Task: estimate the revM06 result for InCd₂NaS₄ (I4̄2m, #121) (at the lattice parameters of AgCd₂InS₄).
Answer: calculated smallest direct gap 4.151 eV

Q: What does HSE12s give for In₃ScC₃ (P6₃/mmc, #194) (at the lattice parameters of ScGa₃C₃)?
A: The calculated smallest direct gap is 1.650 eV and the hole mass (harmonic mean over directions) is 0.296 m_e.

Q: What does HSE06 give for Hg₄Mg₃Se₂Te₅ (R3m, #160) (uniaxial [0001] strain of +1.6%)?
A: The calculated smallest direct gap is 0.520 eV, the energy relative to the unstrained cell is 1.407 meV/atom and the uniaxial stress, positive in tension is 0.880 GPa.

Task: estimate the HSE06+D3(BJ) result for Sn₂S₃Se (C2/m, #12) ((001) in-plane biaxial strain of -1%).
Answer: calculated smallest direct gap 1.546 eV

Task: estimate the HSE06@PBE result for WHfO₅ (Pm, #6) (ε_biax = +2% in the (001) plane, all other strains zero).
Answer: calculated smallest direct gap 3.365 eV

Task: estimate the rev-vdW-DF2 result for As2S2Se (R-3m) (-0.75% biaxial strain in the (0001) plane).
Answer: calculated smallest direct gap 0.736 eV

Q: What does r²SCAN+rVV10 give for C₆H₈O₅ (P2/c, #13) (at 2 GPa)?
A: The calculated smallest direct gap is 3.367 eV.

Q: What does WC give for K2TlPO4 (Imm2)?
A: The calculated smallest direct gap is 3.741 eV.

Task: estimate the HSE06 result for GaIn₄P₄As (R3m, #160).
Answer: calculated smallest direct gap 0.904 eV

Q: What does evGW0@r²SCAN give for C₅OsSe₅ (C2/c, #15)?
A: The calculated smallest direct gap is 2.460 eV.

Q: What does B3LYP give for rutile SnO2 (P42/mnm) (+3% biaxial strain in the (100) plane)?
A: The calculated smallest direct gap is 2.807 eV.
As measured, unstrained SnO2 (P42/mnm) has a band gap of 3.5 eV (approximate).

Q: What does PBEsol give for a two-dimensional (2D) nanosheet of ZnI₂?
A: The calculated smallest direct gap is 2.303 eV.

Q: What does evGW@r²SCAN give for Li2SrSnSe4 (I-42m)?
A: The calculated smallest direct gap is 3.626 eV.

Task: estimate the SOGGA result for Cu₃Lu₃SeS₅ (P31m, #157).
Answer: calculated smallest direct gap 1.619 eV

Task: estimate the r2SCAN result for Cu₂Mg₂Ba₃As₄ (P3̄m1, #164) (uniaxial [112̄0] strain of -1%).
Answer: calculated smallest direct gap 0.832 eV

Q: What does LDA give for Li₁₀SiP₂Se₁₂ (P4₂mc, #105) (uniaxial [100] strain of -1%)?
A: The calculated smallest direct gap is 1.670 eV.

Task: estimate the HSE06@PBE result for PdCa₄Se₆ (R3̄c, #167).
Answer: calculated smallest direct gap 0.637 eV

Q: What does HSE06 give for B20 FeSi ((110) in-plane biaxial strain of -4.5%)?
A: The calculated smallest direct gap is 1.421 eV, the median energy of the optical transitions is 4.805 eV, the energy relative to the unstrained cell is 87.46 meV/atom and the mean in-plane stress, positive in tension is -31.79 GPa.
In the lab, unstrained FeSi (P213) shows a smallest direct gap of 0.08 eV (single crystal, 4.2 K, infrared reflectivity and THz spectroscopy).

Task: estimate the HISS result for C5H5NTe3 (P-1) (+2.4% biaxial strain in the (001) plane).
Answer: calculated smallest direct gap 1.141 eV

Task: estimate the HSE06 result for TaPb₂ScO₆ (P4/mbm, #127) (uniaxially strained by -3% along [100], zero transverse strain).
Answer: calculated smallest direct gap 2.820 eV, energy relative to the unstrained cell 12.32 meV/atom and uniaxial stress, positive in tension -9.638 GPa

Task: estimate the DD-PBE0 result for PtNiBa₂O₆ (P3m1, #156).
Answer: calculated smallest direct gap 2.544 eV

Task: estimate the evGW@r²SCAN result for La₂RbTlO₄ (P6̄m2, #187).
Answer: calculated smallest direct gap 3.732 eV

Task: estimate the HSE06 result for La3NbO7 (Cmcm) (+2.4% uniaxial strain along [010]).
Answer: calculated smallest direct gap 4.650 eV, energy relative to the unstrained cell 3.468 meV/atom and uniaxial stress, positive in tension 3.255 GPa

Task: estimate the HSE06 result for rhombohedral GaLaO₃ (R3̄c, #167).
Answer: calculated smallest direct gap 5.620 eV
Experiment gives GaLaO3 (orthorhombic perovskite, Pnma) a band gap of 4.4 eV.

Task: estimate the RS-DDH result for LiI (P6₃/mmc, #194).
Answer: calculated smallest direct gap 5.962 eV
Experiment gives LiI (NaCl structure, Fm-3m) a band gap of 6.1 eV.

Task: estimate the TM result for Cd₅S₃Se₂ (Immm, #71) (remark: doubtful: the gap is so narrow that the bands may be crossed or inverted).
Answer: calculated smallest direct gap 0.344 eV

Q: What does WC give for Ba₃AsClBr₂ (P4/mmm, #123) (at the lattice parameters of Sr₃AsClBr₂)?
A: The calculated smallest direct gap is 0.339 eV.

Q: What does vdW-DF3-opt2 give for PtSnHfSe₆ (P3m1, #156) (remark: doubtful: the gap is so narrow that the bands may be crossed or inverted)?
A: The calculated smallest direct gap is 0.992 eV.

Q: What does HSEsol give for Ag₃P₁₁ (Cm, #8) (at 4.5 GPa)?
A: The calculated smallest direct gap is 1.832 eV.

Q: What does LDA give for CCl₃F₃Ge (C2/m, #12) (uniaxial [100] strain of +2%)?
A: The calculated smallest direct gap is 4.636 eV.

Q: What does B3PW91 give for Hg₃BeSeTe₃ (Amm2, #38)?
A: The calculated smallest direct gap is 0.841 eV and the median energy of the optical transitions is 4.313 eV.

Q: What does revPBE0 give for ZnCu₂SiS₄ (Pc, #7) (uniaxial [100] strain of -1.5%)?
A: The calculated smallest direct gap is 3.924 eV.
When unstrained ZnCu2SiS4 (wurtz-stannite, Pmn21) is measured, the smallest direct gap is 3.32 eV (300 K).